{"formula": "KLiTe", "sg": "P4/nmm", "case": "+1% isotropic strain within the (001) plane", "xc": "DFT-PBE", "calculated minimum direct band gap [eV]": 2.431}
{"formula": "MgZn3O4", "sg": "P3m1", "case": "uniaxial strain ε = -0.8% along [1-100]", "xc": "DFT (LDA)", "calculated minimum direct band gap [eV]": 1.197, "experimental value": "Mg0.25Zn0.75O (alloy, wurtzite, P63mc): band gap = 3.8 eV (film, 300 K, optical absorption)"}
{"formula": "GeSi5C6", "sg": "P31m", "xc": "DFT (LDA)", "calculated minimum direct band gap [eV]": 2.276}
{"formula": "Hf3ZrS8", "sg": "C2/m", "xc": "rev-vdW-DF2", "calculated minimum direct band gap [eV]": 0.878}
{"formula": "hexagonal Ge2Sb2Te5", "case": "uniaxial strain ε = -1% along [1-100]", "xc": "vdW-DF-C09", "calculated minimum direct band gap [eV]": 0.211, "experimental value": "unstrained Ge2Sb2Te5 (hexagonal, P-3m1): optical gap = 0.5 eV"}
{"formula": "HfSi3O8", "sg": "P2/m", "xc": "PBE0@PBE", "calculated minimum direct band gap [eV]": 4.454}
{"formula": "Rb6ClBr5", "sg": "C2/m", "case": "-0.5% biaxial strain in the (100) plane", "xc": "HSE06@PBE", "calculated minimum direct band gap [eV]": 5.335}
{"formula": "ZnCdAl4Se8", "sg": "C2", "xc": "DFT-PBEsol", "calculated minimum direct band gap [eV]": 2.070}
{"formula": "BiBr3", "sg": "P6322", "case": "-4.5% isotropic strain within the (0001) plane", "xc": "LDA (VWN)", "calculated minimum direct band gap [eV]": 1.994}
{"formula": "SnZnSe2", "case": "two-dimensional crystal", "xc": "HSE06@PBE", "calculated minimum direct band gap [eV]": 2.244}
{"formula": "2H-SnS2", "case": "shear strain of +1.5% between the [11-20] and [1-100] directions", "xc": "GW (G0W0 from PBE)", "calculated minimum direct band gap [eV]": 2.587, "experimental value": "unstrained SnS2 (P-3m1): smallest direct gap = 2.88 eV (optical measurement)"}
{"formula": "cubic SbRb3", "xc": "GW (G0W0 from PBE)", "calculated minimum direct band gap [eV]": 1.260, "experimental value": "band gap = 1.0 eV (β)"}
{"formula": "HfZrSe4", "sg": "I41/a", "xc": "HSE06@PBE", "calculated minimum direct band gap [eV]": 1.692}
{"formula": "hexagonal LiO", "sg": "P63/mmc", "case": "uniaxial strain ε = +0.8% along [11-20]", "xc": "GLLB-SC", "calculated minimum direct band gap [eV]": 4.216, "experimental value": "unstrained LiO (P63/mmc): optical gap = 3.0 eV (powder, 295 K, UV/Vis diffuse reflectance)"}
{"formula": "h-BN", "xc": "DFT-HSE06", "calculated minimum direct band gap [eV]": 4.838, "experimental value": "BN (hexagonal (layered), P63/mmc): smallest direct gap = 6.42 eV (film, 300 K, photocurrent excitation spectroscopy)"}
{"formula": "Na2TaNbO6", "sg": "P4/m", "xc": "mBJ", "calculated minimum direct band gap [eV]": 3.212}